Benchmark for cubic Na3SbSe4

Lattice constant a. Calculations give 7.407 Å with PBEsol, 7.506 Å with HSE06, 7.489 Å with r2SCAN and 7.567 Å with PBE. Experiment gives 7.48 Å (powder XRD) and 7.501 Å (diffraction).

Volume. Calculations give 27.07 Å³/atom with PBE, 27.33 Å³/atom with MACE-MPA-0 (machine-learned potential), 25.69 Å³/atom with the RPA on the volume (on PBEsol's orbitals), 26.34 Å³/atom with r2SCAN, 26.43 Å³/atom with HSE06, 23.42 Å³/atom with PBEsol+D3(BJ), 25.38 Å³/atom with PET-OMAD-S (machine-learned potential), 25.54 Å³/atom with HSEsol, 26.24 Å³/atom with rSCAN, 25.37 Å³/atom with PBEsol, 25.74 Å³/atom with AFQMC on the volume (with the RPA's size correction and r²SCAN+rVV10's curve), 24.35 Å³/atom with LDA, 25.58 Å³/atom with r²SCAN+rVV10 and 29.12 Å³/atom with revPBE. In the lab it is 26.38 Å³/atom (diffraction).